Q: What does HSE06 hybrid DFT give for TaRu5Si4 in P4/mmm (pressure: 8 GPa) (remark: without LO-TO splitting)?
A: The top zone-centre optical mode is 486 cm-1.

Task: estimate the DFT (PBEsol) result for YHfZr in P3m1 (remark: without LO-TO splitting).
Answer: top zone-centre optical mode 143 cm-1

Q: What does r2SCAN+D3(BJ) give for ordered AuBr0.5I0.5 in P-42_1m (+1% [110] uniaxial strain, lateral dimensions fixed) (remark: without LO-TO splitting)?
A: The top zone-centre optical mode is 227 cm-1.

Task: estimate the HSE06 hybrid DFT result for ordered PbSe0.5Te0.5 in P4/nmm ((001) in-plane biaxial strain of +0.8%) (remark: without LO-TO splitting).
Answer: top zone-centre optical mode 124 cm-1

Task: estimate the GFN1-xTB (tight binding) result for AgCu2I4 in P-42m ((001)-plane biaxial strain: +2.4%, cell clamped out of plane) (remark: without LO-TO splitting).
Answer: top zone-centre optical mode 182 cm-1

Task: estimate the DFT-LDA result for GaTe in R-3m (+1.5% axial strain in the [11-20] direction) (remark: without LO-TO splitting).
Answer: top zone-centre optical mode 288 cm-1
When unstrained GaTe (C2/m) is measured, the highest zone-centre phonon is 284 cm⁻¹ (Raman scattering).

Task: estimate the DFT (PBEsol) result for Hf2ZrRh in P4/mmm (+0.8% uniaxial strain along [110]) (remark: without LO-TO splitting).
Answer: top zone-centre optical mode 189 cm-1

Task: estimate the r2SCAN meta-GGA result for BaSrSe2O6 in R-3 (remark: without LO-TO splitting).
Answer: top zone-centre optical mode 794 cm-1

Q: What does SevenNet-0 (machine-learned potential) give for Al3GaS4Se2 in Cm (remark: without LO-TO splitting)?
A: The top zone-centre optical mode is 432 cm-1.

Q: What does DFT (PBEsol) give for In7N2P4As in R3m (-1.5% axial strain in the [11-20] direction) (remark: without LO-TO splitting)?
A: The top zone-centre optical mode is 501 cm-1.

Task: estimate the MACE-MPA-0 (machine-learned potential) result for ScAuS2 in R3m (remark: without LO-TO splitting).
Answer: top zone-centre optical mode 357 cm-1

Q: What does HISS+SOC give for VRu2Zn in Fm-3m (pressure: 10 GPa) (remark: without LO-TO splitting)?
A: The top zone-centre optical mode is 267 cm-1.

Q: What does r2SCAN meta-GGA give for KCuO in I4/mmm ((001) in-plane biaxial strain of +3%) (remark: without LO-TO splitting)?
A: The top zone-centre optical mode is 584 cm-1.

Q: What does PET-OMAD-S (machine-learned potential) give for Mg6ZnAl in Pm-3 (remark: without LO-TO splitting)?
A: The top zone-centre optical mode is 385 cm-1.

Task: estimate the DFT (PBEsol) result for MgCN2 in R-3m (pressure: 4 GPa) (remark: without LO-TO splitting).
Answer: top zone-centre optical mode 2177 cm-1

Q: What does DFT (PBEsol) give for AuIn2AsTe2 in I-4m2 (remark: without LO-TO splitting)?
A: The top zone-centre optical mode is 203 cm-1.